Computed values

Q: What does DFT (r2SCAN) give for Zr5Ni4Al [P4/m]?
A: The density is 7.01 g/cm³, the energy above competing phases is 15 meV/atom, the cohesive energy is 5.53 eV/atom and the states at Fermi level is 0.59 per eV per atom.

Task: estimate the r²SCAN+rVV10 result for Li2EuBe2Ge2 [R-3m].
Answer: density 4.73 g/cm³, energy above competing phases 20 meV/atom, cohesive energy 3.50 eV/atom and states at Fermi level 0.40 per eV per atom

Q: What does DFT (PBEsol) give for KNdRu4P4 [C2/m] (remark: 4f moments left out)?
A: The net magnetic moment is 0.00 μB per atom.

Q: What does r²SCAN+rVV10 give for RbAgBi2Se4 [Cmc2_1]?
A: The formation energy is -0.60 eV per atom.

Task: estimate the r²SCAN+rVV10 result for KPtPb2 [R-3m].
Answer: net magnetic moment 0.00 μB per atom

Experiment gives Cr2O3 (R-3c) a volume of 9.64 Å³/atom (diffraction).
Task: estimate the r²SCAN+U result for Cr2O3 [Pn-3m].
Answer: volume 10.1 Å³ per atom

Q: What does r²SCAN+rVV10 give for Rb2NaSbCl6 [Fm-3m]?
A: The net magnetic moment is 0.00 μB per atom.

Task: estimate the DFT (PBE) result for YPtSi [P63/mmc].
Answer: volume 20.1 Å³ per atom

Task: estimate the DFT (r2SCAN) result for LiLu4RhSi4 [P21/m].
Answer: largest atomic moment 0.16 μB, magnetisation 0.05 T, size of the spin polarisation at Fermi level 2 % and lead of parallel spins over the best other order 1 meV per magnetic atom

Q: What does DFT (r2SCAN) give for HfTaReNi [F-43m]?
A: The formation energy is -0.32 eV per atom.

Q: What does DFT (r2SCAN) give for CuRhTeSe3 [Pc]?
A: The net magnetic moment is 0.00 μB per atom.

Q: What does r²SCANh give for (H3O)HSO4 [P1]?
A: The theoretical band gap is 7.52 eV.